First-principles data

* orthorhombic Ni₂GaAs [Pmn2₁]: vdW-DF2 (remark: doubtful: it includes the strain energy of another functional's geometry) formation enthalpy 0.0 eV atom⁻¹
* monoclinic In₂Ga₄As₅Sb [Cm]: PBE+D2 (remark: doubtful: it includes the strain energy of another functional's geometry) formation enthalpy -0.1 eV atom⁻¹
* rhombohedral CdTiO₃ [R3c]: PBE formation enthalpy -2.2 eV atom⁻¹ [expt.: CdTiO3 (R-3): formation enthalpy = -1231 kJ/mol (298 K, Barin's thermochemical tables)]
* orthorhombic VPtNi [Imm2]: PBE formation enthalpy -0.4 eV atom⁻¹
* monoclinic HfZr₃Nb₂C₃N₃ [Pm]: PBE formation enthalpy -1.3 eV atom⁻¹
* tetragonal SrTiO₃: r2SCAN+rVV10 (remark: doubtful: it includes the strain energy of another functional's geometry) formation enthalpy -3.6 eV atom⁻¹ [expt.: SrTiO3 (Pm-3m): formation enthalpy = -398.9 kcal/mol]
* monoclinic ordered BiSbS₀.₅Te₂.₅ [Cm]: r2SCAN (remark: doubtful: it includes the strain energy of another functional's geometry) formation enthalpy -0.2 eV atom⁻¹
* cubic ordered Cs₀.₇₅Rb₀.₂₅H [Pm-3m]: SevenNet-0+D3(BJ) (machine-learned potential) formation enthalpy -0.3 eV atom⁻¹